Computed values

Er2Ir3Sn5 [Cmc21], (021) surface
functional: r2SCAN meta-GGA
specific surface energy: 1.14 J/m²

1T-GeS$_{2}$
functional: TASK
calculated E$_{g}$,dir^TASK − E$_{g}$,fund^TASK: 0.56 eV

Ba$_{3}$B$_{2}$S$_{6}$ [C2/c]
functional: Boltzmann equation in r2SCAN
off-diagonal fraction κ$_{OD}$/κ$_{L}$ at 300 K (BTE, r2SCAN): 10.51 %
ratio of maximum to minimum directional lattice thermal conductivity at 300 K from the Boltzmann transport equation with the r2SCAN functional: 1.27
lowest principal lattice thermal conductivity at 300 K from the phonon Boltzmann equation with r2SCAN force constants: 1.25 W/mK
⟨Γ/ω⟩ (phonon BTE, r2SCAN, 300 K): 2.58 %
r2SCAN direction-averaged lattice thermal conductivity κ$_{L}$ at 300 K: 1.41 W/mK

Mg5Te4S [I-4]
functional: r2SCAN+rVV10
bulk modulus B$_{0}$: 42 GPa

Zr$_{8}$O$_{3}$N$_{2}$ [R$\bar{3}$m]
functional: r2SCAN meta-GGA
magnetic moment per atom: 0.00 μB per atom

CuBSeS [Cc]
functional: r2SCANh
remark: without LO-TO splitting
ω$_{max}$(Γ): 648 cm-1

LaNi$_{3}$In$_{6}$ [Pmmn], (1 3 1) surface plane, spin polarisation off
functional: r2SCAN meta-GGA
vacuum work function: 4.01 eV

CuBeGaSe3 [Cm], (010) surface
functional: r2SCAN meta-GGA
specific surface energy: 0.41 J/m²

Sc$_{3}$Ti$_{5}$N$_{8}$ [R$\bar{3}$m]
functional: r2SCAN meta-GGA
D$_{calc}$: 5.01 g/cm³
E$_{compound}$ − E$_{competing}$ phases: 8 meV per atom
cohesion energy: 6.64 eV atom⁻¹
DOS(E$_{F}$): 0.36 per eV per atom

CaFeTeO$_{6}$ [P312]
functional: r2SCAN+U
remark: the magnetic order is undecided
magnetic moment per atom: 0.44 μB per atom

CdAs$_{2}$ [Pna2$_{1}$], carriers: holes, per-atom: 0.1
functional: r2SCAN meta-GGA
Allen–Dynes log-average phonon frequency (0.1 holes/atom, r2SCAN): 7.6 meV

CaB$_{2}$C$_{6}$ [Amm2]
functional: r2SCAN+rVV10
V/N: 11.4 Å³ per atom

BaMnP$_{2}$O$_{7}$ [P2$_{1}$/c]
functional: r2SCAN+U
shear elastic modulus: 32 GPa
E-modulus: 82 GPa

BaPr$_{2}$PdO$_{5}$ [P4/mbm]
functional: r2SCAN meta-GGA
D$_{calc}$: 7.30 g/cm³
E$_{compound}$ − E$_{competing}$ phases: -36 meV per atom

orthorhombic LaTaO$_{4}$
functional: r2SCAN meta-GGA
bulk modulus B$_{0}$: 140 GPa

ZnBeSi$_{2}$N$_{4}$ [Pc], start: r²SCAN
functional: G₀W₀@r2SCAN
smallest direct energy gap from single-shot GW with r²SCAN orbitals and eigenvalues: 6.64 eV
ΔE$_{g}$ (direct minus fundamental, G0W0 from r²SCAN): 0.09 eV

Na3CuFe2O6 [C2/m]
functional: r2SCAN+U
calculated E$_{g}$ (direct): 1.07 eV

Ti$_{8}$C$_{3}$N$_{4}$ [C2/m]
functional: r2SCAN meta-GGA
bulk modulus B$_{0}$: 253 GPa

B20 CoSi
functional: r2SCAN, with independent particles
Im(ñ) of the film at 365 nm: 1.56
n$_{film}$(365 nm): 3.18

Li3ScIn4 [R-3m], (12-38) surface
functional: r2SCAN meta-GGA
vacuum work function: 3.79 eV

BaAuGa [P213], (201) surface
functional: r2SCAN meta-GGA
vacuum work function: 2.98 eV

Ca$_{2}$Sb$_{2}$O$_{7}$ [Fd$\bar{3}$m]
functional: HSE06 hybrid DFT
a-axis lattice thermal conductivity at 300 K (BTE, HSE06): 11.04 W/mK
lattice thermal conductivity κ$_{b}$ at 300 K from HSE06 BTE calculations: 11.04 W/mK
BTE-predicted c-direction phonon thermal conductivity κ$_{ph}$ at 300 K in HSE06: 11.04 W/mK
phonon MFP at 50% of cumulative κ$_{L}$ at 300 K from the HSE06 Boltzmann transport equation: 65.6 nm
isotropic average of κ$_{l}$ at 300 K in the absence of isotopic disorder (HSE06 Boltzmann transport calculation): 11.16 W/mK
relative contribution of four-phonon processes to the scattering of heat-carrying modes at 300 K, from the Boltzmann transport equation with HSE06: 6.3 %

ScMo$_{2}$O$_{6}$ [P4$_{2}$/mnm]
functional: HSE06 hybrid DFT
formation energy per atom: -2.36 eV atom⁻¹

ordered Mg$_{2}$Ge$_{0.5}$Si$_{0.5}$ [R$\bar{3}$m]
functional: HSE06 hybrid DFT
calculated energy gap: 0.52 eV

ordered CdSe$_{0.5}$S$_{0.5}$ [P3m1]
functional: PBEsol, with HSE06's band energies
momentum scattering time of holes: 20 fs
μ$_{h}$ along c (tetragonal, trigonal or hexagonal): 18 cm²/Vs
hole mobility along the highest-mobility axis (full matrix elements): 67 cm²/Vs
magnitude of the thermoelectric power α for hole doping of 10¹⁸ cm⁻³ within that model: 420 μV/K
density of states effective mass m*$_{d}$ of holes from HSE06 bands: 0.72 mₑ
electron mobility perpendicular to the c axis in a tetragonal, trigonal or hexagonal crystal: 610 cm²/Vs

Sc$_{5}$MgIn$_{2}$ [Amm2], (1 0 0) surface plane
functional: r2SCAN meta-GGA
specific surface energy: 1.13 J/m²

CaGa$_{2}$P$_{2}$ [P6$_{3}$/mmc]
functional: r2SCAN meta-GGA
D$_{calc}$: 3.83 g/cm³
E$_{compound}$ − E$_{competing}$ phases: -34 meV per atom
cohesion energy: 3.72 eV atom⁻¹
experiment: density 3.853 g/cm³ (hexagonal, single crystal, 200 K, X-ray density)

Li$_{2}$CaSiO$_{4}$ [I$\bar{4}$2m]
functional: r2SCAN+rVV10
V/N: 10.1 Å³ per atom
experiment: volume 10.33 Å³/atom (diffraction)

Ba2P7Br [P21/m]
functional: r2SCAN+rVV10
bulk modulus B$_{0}$: 35 GPa

Mg3V2O8 [Cmce], temperature: 600, mass of: Mg, mass: 137.0
functional: Boltzmann equation in r2SCAN, with Mg's mass set to 137
relative coherence contribution to the lattice thermal conductivity at 600 K (BTE, r2SCAN, one element's mass changed): 15.14 %
four-phonon contribution to the total scattering rate of heat-carrying phonons at 600 K with one element's mass modified (BTE, r2SCAN): 10.7 %
phonon MFP at 50% κ$_{L}$ accumulation at 600 K from the r2SCAN BTE with the atomic mass of one element modified: 36.8 nm
r2SCAN phonon thermal conductivity in the a direction at 600 K from Boltzmann transport theory with one element's mass artificially altered: 3.03 W/mK
b-axis lattice thermal conductivity at 600 K (BTE, r2SCAN) with the atomic mass of one element changed: 2.75 W/mK
c-axis lattice thermal conductivity at 600 K from the Boltzmann transport equation in r2SCAN with the atomic mass of one element altered: 3.18 W/mK

Ba$_{2}$ZnP$_{2}$ [Ibam]
functional: HSE06 hybrid DFT
calculated energy gap: 1.21 eV

clausthalite (PbSe), carriers: electrons
functional: HSE06 hybrid DFT
minimum vertical separation between the two lowest conduction bands near the CBM (HSE06, up to 5 eV): 1.57 eV